Crystal  Symmetry  Theory  Result  experiment
orthorhombic RbHg2 intermetallic  Imma, no. 74  r2SCAN  DOS near E_F (about ±0.2 eV) 0.551 states/eV per atom  -
chalcopyrite InCuS2  -  PBE  volume per atom 21.9 A^3/atom  volume 21.22 Å³/atom (diffraction)
orthorhombic beryllium magnesium oxide (Be2Mg3O5)  Imm2, no. 44  PBEsol  ΔH_f -2.65 eV/atom  -
Cd3HgSe4  P-43m  Stillinger-Weber (force field)  Hill shear modulus 27.80 GPa; polycrystalline Young's modulus (Hill) 70.99 GPa; enthalpy of mixing ΔH_mix from the F-43m end members HgSe and CdSe 0.082 meV atom⁻¹; Poisson's ratio ν_H in the Hill approximation 0.277; longitudinal wave speed c_L in a polycrystal 3.760 km s⁻¹; speed of sound (shear waves, polycrystal) 2.088 km s⁻¹  -